Crystal & Space group & Case & Theory & Atomic volume [Å³ per atom] & lab value \\
\hline
ditantalum silicide & I4/mcm & +1.5% biaxial strain parallel to (001) & DFT-PBEsol & 16.2 & - \\
NiAs-type IrSn & - & - & PET-OMat-S (machine-learned potential) & 19.9 & volume = 19.05 Å³/atom (diffraction) \\
PtRuNi2Si4 & Pm & - & DFT-PBE & 13.4 & - \\
Al2GeSiO7 & Cm & - & DFT-PBEsol & 10.5 & - \\
In2GaSeS3 & P3m1 & at 1.5 GPa & PBE+D3 & 24.2 & - \\
CsCl-type cobalt aluminide & - & -2% biaxial strain parallel to (001) & DFT-PBEsol & 11.1 & - \\
SrAl2HfO6 & P4/mmm & at a pressure of 5 GPa & DFT-PBEsol & 9.7 & - \\
HgZnS2 & P3m1 & P3m1 order with 25% unlike pairs & PET-OMat-S (machine-learned potential) & 23.4 & - \\
KCdI3 & Pm-3m & - & DFT-r2SCAN & 41.9 & - \\
CaNi2P2 & I4/mmm & - & DFT-PBE & 14.3 & - \\
zirconium silicate & P2 & - & SevenNet-l3i5+D3(BJ) (machine-learned potential) & 17.1 & ZrSiO4 (I41/amd): volume = 10.97 Å³/atom (diffraction) \\
NaCl-type tin selenide & - & -0.8% biaxial strain parallel to (001) & DFT-r2SCAN & 26.8 & unstrained SnSe (Fm-3m): volume = 27.27 Å³/atom (diffraction) \\
Mn2AlAs3 & P-6m2 & at 3 GPa & MACE-MPA-0 (machine-learned potential) & 16.1 & - \\
palladium & Fm-3m & at a pressure of 1.5 GPa & revTPSS & 14.5 & Pd (Fm-3m) at ambient pressure: volume = 14.71 Å³/atom (diffraction) \\
NaCdAsO4 & Pnma & - & SevenNet-0 (machine-learned potential) & 14.4 & volume = 13.66 Å³/atom (293 K, diffraction) \\
GaB3As2Sb2 & P3m1 & - & DFT-PBEsol & 17.9 & - \\